Computed values

monoclinic NaSbP2S6 (Pc, #7) by hybrid DFT (HSE06) → computed min. direct gap 2.25 eV, computed band-gap energy (incl. SOC) 2.18 eV
CsTlBi2S4 (R-3m) by hybrid DFT (HSE06) → computed min. direct gap 1.22 eV, computed band-gap energy (incl. SOC) 0.71 eV
orthorhombic Rb2ZrO3 (Cmcm, #63) by hybrid DFT (HSE06) → computed min. direct gap 5.24 eV
perovskite KZnF3 by HSE06+D3 → computed min. direct gap 8.11 eV, D_calc 4.06 g/cm3, formation energy ΔEcp relative to the most competing phases -22 meV/atom; vs observed: density = 4.024 g/cm³ (cubic perovskite, 295 K, X-ray density)
KLiTe (P-6m2) by hybrid DFT (HSE06) → computed min. direct gap 3.05 eV
CNCl (Pmmn) by hybrid DFT (HSE06) → computed min. direct gap 7.22 eV
monoclinic Na2AgAuF4 (P2/m, #10) by hybrid DFT (HSE06) → computed min. direct gap 3.48 eV
tetragonal ordered Cd0.2Zn0.8Se (I-4m2, #119) by hybrid DFT (HSE06) → computed min. direct gap 2.11 eV; vs observed: Cd0.2Zn0.8Se (alloy, zincblende, F-43m): band gap = 2.37 eV (film, 300 K, spectroscopic ellipsometry)